CdHgZn2S4 (P3m1), -3% biaxial strain in the (0001) plane by MACE-MPA-0 (machine-learned potential) -> energy relative to the unstrained cell 13.83 meV/atom, mean in-plane stress, positive in tension -3.287 GPa
tin dioxide (SnO2) (#154) by MACE-MPA-0+D3(BJ) (machine-learned potential) -> volume 15.8 Å³/atom [measured: SnO2 (P42/mnm): volume = 11.92 Å³/atom (diffraction)]